{"formula": "(11-20) ordered LiTa0.5Nb0.5O3 surface", "sg": "R-3", "case": "film 7.7 angstroms in thickness", "xc": "DFT-PBE", "ionization energy [eV]": 7.00}
{"formula": "(110) chalcopyrite BeSiAs2 surface", "case": "film 11.3 angstroms in thickness", "xc": "WC", "ionization energy [eV]": 5.19}
{"formula": "(11-20) CuPt-ordered GaAs0.5Sb0.5 surface", "sg": "R3m", "case": "film 6.4 angstroms in thickness", "xc": "DFT-PBE", "ionization energy [eV]": 4.80}
{"formula": "ferroelectric LiNbO3", "sg": "R3c", "case": "(11-20) surface, 5.1 Å film", "xc": "DFT-HSE06", "ionization energy [eV]": 7.38}
{"formula": "ordered Hf0.25Zr0.75Se2", "sg": "P-3m1", "case": "nanosheet, 3-layer-thick film", "xc": "DFT (LDA)", "ionization energy [eV]": 5.70}
{"formula": "(100) Sn2CGe surface", "sg": "Pmn21", "case": "film 7.8 angstroms in thickness", "xc": "DFT-r2SCAN", "ionization energy [eV]": 4.58}
{"formula": "(11-20) In2GaPAs2 surface", "sg": "P3m1", "case": "film 4.2 angstroms in thickness", "xc": "DFT-PBE", "ionization energy [eV]": 5.29}
{"formula": "(10-10) wurtzite zinc oxide surface", "sg": "P63mc", "case": "film 11.4 angstroms in thickness", "xc": "DFT-PBE", "ionization energy [eV]": 5.79, "expt.": "ionisation energy 7.82 eV ((10-10) face)"}
{"formula": "InGa5Te6", "sg": "Cm", "case": "nanosheet, number of layers: 1", "xc": "DFT (LDA)", "ionization energy [eV]": 4.98}
{"formula": "(11-20) In2AlAsSb2 surface", "sg": "P3m1", "case": "film 4.4 angstroms in thickness", "xc": "DFT-PBE", "ionization energy [eV]": 4.93}
{"formula": "(100) theta-aluminum oxide surface", "case": "film 17.4 angstroms in thickness", "xc": "r2SCAN+D3(BJ)-ATM", "ionization energy [eV]": 7.13}
{"formula": "α-titanium trichloride", "case": "nanosheet, number of layers: 1", "xc": "r2SCAN+rVV10", "ionization energy [eV]": 5.57}
{"formula": "(11-20) Be3CdS3Se surface", "sg": "R3m", "case": "film 5.4 angstroms in thickness", "xc": "DFT-PBEsol", "ionization energy [eV]": 5.86}
{"formula": "Cd4ZnTe5", "sg": "Imm2", "case": "(100) surface, 6.9 Å film", "xc": "DFT-PBEsol", "ionization energy [eV]": 5.26}
{"formula": "low cristobalite (silica)", "case": "(001) face, film 10.3 angstroms in thickness", "xc": "DFT (LDA)", "ionization energy [eV]": 8.17, "expt.": "SiO2 (amorphous): ionisation energy 9.4 eV"}
{"formula": "(100) ordered In0.5Ga0.5Sb surface", "sg": "Pmn21", "case": "film 4.4 angstroms in thickness", "xc": "DFT-PBEsol", "ionization energy [eV]": 5.06}
{"formula": "(11-20) InGaAlAs3 surface", "sg": "P3m1", "case": "film 6.2 angstroms in thickness", "xc": "DFT-r2SCAN", "ionization energy [eV]": 5.37}
{"formula": "(001) ordered Hf0.5Ti0.5O2 surface", "sg": "C2/m", "case": "film 13.1 angstroms in thickness", "xc": "DFT-r2SCAN", "ionization energy [eV]": 7.00}
{"formula": "SnPtS2Se2", "sg": "C2/m", "case": "nanosheet, 2-layer-thick film", "xc": "DFT (LDA)", "ionization energy [eV]": 5.91}
{"formula": "(010) BiSbSeTe2 surface", "sg": "Cm", "case": "film 4.3 angstroms in thickness", "xc": "TPSS", "ionization energy [eV]": 4.80}
{"formula": "Sn2GeSe6", "sg": "C2/m", "case": "sheet, 1 layer", "xc": "PBE+D3(BJ)", "ionization energy [eV]": 5.77}
{"formula": "Pt4Se3S5", "case": "sheet", "xc": "DFT-PBE", "remark": "doubtful", "ionization energy [eV]": 5.94}
{"formula": "(11-20) ordered Mg0.5Zn0.5O surface", "sg": "P3m1", "case": "film 9.8 angstroms in thickness", "xc": "HSE06@PBE", "ionization energy [eV]": 7.24}
{"formula": "(001) ordered Ge0.5Si0.5O2 surface", "sg": "P-421m", "case": "film 11.2 angstroms in thickness", "xc": "HSE06@PBE", "ionization energy [eV]": 7.80}
{"formula": "(100) Cd3SSe2 surface", "sg": "I-4m2", "case": "film 8.6 angstroms in thickness", "xc": "revPBE", "ionization energy [eV]": 5.71}
{"formula": "ordered GeSb2Se1.5Te2.5", "case": "nanosheet", "xc": "DFT (LDA)", "remark": "doubtful", "ionization energy [eV]": 5.84}
{"formula": "ordered Hf0.5Zr0.5S1.25Se0.75", "sg": "Cm", "case": "nanosheet, number of layers: 1", "xc": "DFT-r2SCAN", "ionization energy [eV]": 6.19}
{"formula": "(111) diamond cubic silicon surface", "case": "15.7 Å film with H-terminated surfaces", "xc": "DFT-r2SCAN", "ionization energy [eV]": 4.87}
{"formula": "HfO2 (hafnia)", "case": "(001) surface slab, around 10 angstroms thick, outermost oxygen swapped out for selenium", "xc": "DFT (LDA)", "ionization energy [eV]": 6.78}
{"formula": "(11-20) NaInF4 surface", "sg": "R-3m", "case": "film 3.9 angstroms in thickness", "xc": "HSE06@PBE", "ionization energy [eV]": 10.24}
{"formula": "(100) SrCu2O3 surface", "sg": "Pmmn", "case": "film 8.0 angstroms in thickness", "xc": "DFT-PBE", "ionization energy [eV]": 4.22}
{"formula": "(11-20) ordered Cd0.5Zn0.5S surface", "sg": "R3m", "case": "film 4.0 angstroms in thickness", "xc": "DFT-PBE", "ionization energy [eV]": 6.09}